Simulation summary

With DFT-PBEsol, we obtain for CdSe in I4/m a softest optical mode frequency at q = 0 (negative if unstable) of 27.63 cm-1. With MS-B86bl, we obtain for tetragonal CrCo5 in P4/mmm, no. 123 a magnetic moment of 1.3 μB/atom. Calculations on triclinic Ba4Cd in P-1, no. 2 with MACE-MPA-0 (machine-learned potential) yield a maximum zone-centre phonon frequency ω_max of the modelled cell of 84.81 cm-1. Calculations on tetragonal Al2SiS in I-42d, no. 122 with DFT (r2SCAN) yield an effective mass of electrons of 0.34 m0. With r2SCAN+D3(BJ), we obtain for hexagonal YRh in P6_3/mmc, no. 194 a volume per atom of 22 A^3/atom. Measurements on YRh (Pm-3m) find a volume of 19.77 Å³/atom (diffraction). Calculations on trigonal GaAl2As3 in P3m1, no. 156 ((11-20) biaxial strain, ε = +0.8%) with PBEsol+D3 yield a volume per atom of 23 A^3/atom. Calculations on tetragonal LiIn2SbTe2 in I-4m2, no. 119 ((110) biaxial strain, ε = +0.75%) with DFT-PBEsol yield an energy difference ΔE with respect to the unstrained lattice of 0.416 meV atom⁻¹ and a mean biaxial stress (tension positive) of 0.266 GPa. Calculations on rhombohedral Ba2LaRuO6 in R-3, no. 148 with GAM (remark: not the ground state) yield a magnetic moment of 0.3 μB/atom.